Task: estimate the r2SCAN+rVV10 result for ZnSnO2 [P4mm, tetragonal] (at p = 4 GPa).
Answer: electron band mass 0.43 mₑ

Task: estimate the EAM (force field) result for Ti2TaMoAl12 [P4/mmm, tetragonal] (remark: doubtful: it relaxed to a cell whose proportions differ from the given one's by over 8%).
Answer: elastic stiffness constant C44 29.35 GPa, Hill-averaged Poisson ratio 0.361, isotropic aggregate VP 4.628 km s⁻¹, vt (polycrystal) 2.155 km s⁻¹ and Debye temperature derived from elastic moduli 281.7 K

Task: estimate the r²SCAN result for AlInGa6Sb6As2 [Imm2, orthorhombic] (uniaxially strained by -1.6% along [010]).
Answer: E(ε) − E(0) 1.874 meV per atom and σ (uniaxial, tension positive) -1.370 GPa

Q: What does GGA-PBE give for Fe3Si [Fm-3m]?
A: The mean atomic volume is 11 A^3/atom.
Experimentally, Fe3Si (Fm-3m) has a volume of 11.24 Å³/atom (diffraction).

Task: estimate the optB88-vdW result for InGa4N5 [R3m, rhombohedral] (strained +1.5% in shear between [11-20] and [1-100]).
Answer: calculated lowest direct band-gap energy E_dir 0.583 eV
As measured, InGa4N5 (alloy, P63mc) has a band gap of 2.58 eV (film, 51 nm, band-edge photoluminescence peak).

Q: What does optB88-vdW give for costibite CoSbS [Pmn21, orthorhombic] (-3% biaxial (100) strain at constant perpendicular cell length)?
A: The E(ε) − E(0) is 30.03 meV per atom and the mean in-plane stress σ∥ (positive = tensile) is -9.811 GPa.

Task: estimate the RPBE result for GeBiSbTe4 [I-4m2, tetragonal].
Answer: mean atomic volume 35 A^3/atom

Task: estimate the optB88-vdW result for HfZrNb2N4 [Pmm2] (+2% biaxial strain in the (001) plane, other dimensions held).
Answer: calculated bandgap energy 0.0 eV